Simulation summary

With r2SCAN, we obtain for Pd2InSn [P4/mmm, No. 123] a volume of 17.9 Å³/atom.
Calculations on SrPdZn2In [Imm2, No. 44] with AM05 yield a volume of 21.3 Å³/atom.
Calculations on TaRhPt2 [P4/mmm] with SevenNet-l3i5 (machine-learned potential) yield a volume of 15.6 Å³/atom.
Calculations on Mg4NbPN6 [Cm, No. 8] with r2SCAN yield a volume of 12.0 Å³/atom.
Calculations on Sr2NiAl [R3m, No. 160] with HSE06 yield a volume of 32.7 Å³/atom.
Calculations on RbIO3 [R3m, No. 160] with rSCAN yield a volume of 18.4 Å³/atom. As measured, RbIO3 (Pm-3m) has a volume of 18.47 Å³/atom (diffraction).
Calculations on AlLa2 [P4/mmm, No. 123] with r2SCAN+D3(BJ) yield a volume of 30.0 Å³/atom.
With PBEsol, we obtain for Hf3TiS8 [C2/m, No. 12] a volume of 20.6 Å³/atom.
Calculations on ZrPd2Hg [Fmmm] with PET-OMAD-S (machine-learned potential) yield a volume of 17.0 Å³/atom.
Calculations on B5PAsSb3 [R3m] with r2SCAN yield a volume of 15.9 Å³/atom.
With BEEF-vdW, we obtain for HfZr2S4Se2 [P-3m1, No. 164] a volume of 25.6 Å³/atom.
With r2SCAN, we obtain for MgCuAl [Imma, No. 74] a volume of 15.6 Å³/atom.